Simulation summary

AgH₂N (P4₂/ncm, #138) was studied in MACE-MPA-0+D3(BJ) (machine-learned potential), where its V/N equals 10 Å³/atom.
Nb was studied in optB88-vdW, where its V/N equals 18 Å³/atom. Measurements on it find a volume of 17.98 Å³/atom (diffraction).
B₂CS (P3m1, #156) was studied in PBE, where its calculated minimum direct band gap equals 3.755 eV.
Within PBE, TiVO4 (Pmn21) (+1.5% biaxial strain in the (001) plane, other dimensions held) is found to have a net spin moment of 0.2 Bohr magnetons per atom.